MnW₂B₄ [Immm] was studied in PET-OMat-S (machine-learned potential), where its atomic volume equals 9.4 Å³ per atom.

Within MACE-MPA-0 (machine-learned potential), Sr₂PtZn [P2₁/m] is found to have an atomic volume of 29.1 Å³ per atom.

CdZn₂S₃ [Imm2] was studied in r²SCAN, where its atomic volume equals 21.3 Å³ per atom.

Within PBEsol, Cu₂Mn₂Ga₂Se₅S [P1] (remark: not the ground state) is found to have an atomic volume of 21.7 Å³ per atom.

Within HSE06, Mg₄Zr₄Pd₃Pt₅ [Cm] is found to have an atomic volume of 17.8 Å³ per atom.

Within MACE-MPA-0 (machine-learned potential), V3S4 [C2/m] (remark: not the ground state) is found to have an atomic volume of 15.3 Å³ per atom. Experimentally, it has a volume of 15.62 Å³/atom (diffraction).

Within SevenNet-0 (machine-learned potential), Ta5Mo4Ni [P4/mmm] is found to have an atomic volume of 16.5 Å³ per atom.

Co6LiZnGa4 [I4/mmm] was studied in r²SCAN, where its atomic volume equals 11.3 Å³ per atom.